Calculated properties

LDA predicts that SnBi2P2I2 [R3m] (at 1.5 GPa) has a N(E) within ~0.2 eV of EF of 0.535 states/eV per atom.

PET-OMat-S (machine-learned potential) predicts that zirconium nitride fluoride (ZrNF) [F-43m, No. 216] (ε_[001] = +0.5%, uniaxial) has a V/N of 11.8 Å³/atom.

r2SCAN predicts that strontium bismuth tantalum oxide (Sr2BiTaO6) [Pmm2, No. 25] has a V/N of 16.8 Å³/atom.

r2SCAN predicts that W3TaSe4Te4 [Pmm2, No. 25] (remark: doubtful: it includes the strain energy of another functional's geometry) has a ΔHf of -0.39 eV atom⁻¹.

PBEsol predicts that indium gallium aluminum nitride (InGaAl4N6) [P3m1, No. 156] ((0001)-plane biaxial strain: -0.75%) has a me* of 0.31 mₑ.

MACE-MPA-0 (machine-learned potential) gives In3GaO6 [R3] (-1% biaxial strain in the (0001) plane) a strain energy Es of 2.460 meV atom⁻¹ and an average in-plane stress (σxx + σyy)/2 (tensile > 0) of -3.218 GPa.

WC predicts that the Ni-Cu compound NiCu4 [C2/m, No. 12] ((001)-plane biaxial strain: -3%) has a N(E) within ~0.2 eV of EF of 0.433 states/eV per atom, a strain energy Es of 15.83 meV atom⁻¹ and an average in-plane stress (σxx + σyy)/2 (tensile > 0) of -8.055 GPa.

PBEsol+D3(BJ) predicts that indium gallium phosphide (InGa2P3) [P3m1, No. 156] has a calculated energy band gap of 1.06 eV.

HSEsol gives lanthanum gadolinium vanadium oxide (LaGdV2O6) [P4/mmm, No. 123] (remark: not the ground state) a maximum site-projected spin moment of 7.016 Bohr magnetons.

LDA gives the Ru-Pt-Ni compound Ru5Pt3Ni2 [P2/m, No. 10] a V/N of 13.1 Å³/atom.

PBEsol gives zirconium tin nitride (Zr5SnN6) [C2/m, No. 12] a calculated energy band gap of 0.00 eV.

PBE predicts that NaCl-type barium selenide (remark: without LO-TO splitting) has a highest optical phonon frequency at Γ of 100 1/cm. In the lab, it shows a highest zone-centre phonon of 100 cm⁻¹ (infrared reflection TO mode).

PBEsol gives lead zirconium tin oxide (Pb2ZrSnO6) [P4/mmm, No. 123] a calculated energy band gap of 2.32 eV.

SCAN gives Ba2PNbO6 [P4/mmm, No. 123] a N(E) within ~0.2 eV of EF of 0.061 states/eV per atom.

GFN1-xTB (tight binding) gives In5GaAlN7 [R3m] a V/N of 15.9 Å³/atom.

PET-OMat-S (machine-learned potential) gives manganese distannide (MnSn2) [I4/mcm, No. 140] ((100)-plane biaxial strain: -0.75%) a V/N of 19.1 Å³/atom. Experimentally, unstrained MnSn2 (I4/mcm) has a volume of 20.13 Å³/atom (diffraction).

SevenNet-l3i5 (machine-learned potential) gives In2TaNb3Ge4Sb2 [I4mm, No. 107] (remark: without LO-TO splitting) a highest optical phonon frequency at Γ of 275 1/cm.

rigid-ion Morse (force field) gives zirconia (ZrO2) [Pbcn, No. 60] a V/N of 12.6 Å³/atom. Experiment gives ZrO2 (P21/c) a volume of 11.70 Å³/atom (diffraction).

PBE gives Cd2InC [Cmcm] a calculated energy band gap of 0.00 eV.

PBE+U gives Ag2FeAs2O7 [Imma] a V/N of 16.3 Å³/atom.

r2SCAN predicts that indium aluminum phosphide (InAlP2) [P-4m2, No. 115] has a directionally averaged hole effective mass (harmonic mean) of 0.290 mₑ.

WC predicts that a freestanding sheet of In2SeS has a calculated energy band gap of 1.49 eV.

PBE+D3(BJ) gives tellurium-I a minimum optical phonon frequency ω_min at the Γ point (imaginary modes negative) of 80.98 1/cm.

r2SCAN gives magnesium cadmium oxide (Mg4Cd3O7) [R-3m, No. 166] (lattice fixed to that of Mg4Zn3O7) a me* of 0.35 mₑ.